Ag<sub>6</sub>SnSb [No. 25], Zn atom occupying a Sn lattice site, 1 in 4
functional: MACE-MPA-0 (machine-learned potential)
substitution energy: 0.13 eV

1T-TiTe2 [P-3m1], sheet, 4 layers
functional: vdW-DF-C09
WF: 4.96 eV
experiment: TiTe2 (1T-CdI2 type, P-3m1): work function 5.5 eV ((001) face, very-low-energy electron diffraction)

(010)-oriented TaW surface [No. 65], 6.9 Å film
functional: MACE-MPA-0 (machine-learned potential)
specific surface energy: 2.83 J m-2

SrAl2S4 [Cccm]
functional: PET-OMat-S+D3(BJ) (machine-learned potential)
volume: 22.9 Å3/atom

HfZrTi<sub>2</sub>Ge<sub>4</sub>Si<sub>4</sub> [No. 21]
functional: PET-OMAD-S (machine-learned potential)
E<sub>form</sub>: -0.56 eV per atom

Mg<sub>3</sub>CdZn<sub>2</sub>O<sub>6</sub> [No. 6], neutral vacancy on the Mg sublattice (site 1 of 3), 24-atom cell
functional: DFT (PBE)
avg. 1NN radial relaxation around the defect (+ outward, − inward): 0.254 Å
greatest distance moved by any host atom: 0.330 Å

(100)-oriented Mg<sub>3</sub>NP surface [No. 62], 5.9 Å film
functional: DFT-LDA
remark: doubtful: it includes the strain energy of another functional's geometry
specific surface energy: 1.27 J m-2

(10-10)-oriented rubidium hexafluorostannate surface [No. 164], 21.4 Å film
functional: HSE06@PBE
ionization potential (IP): 9.28 eV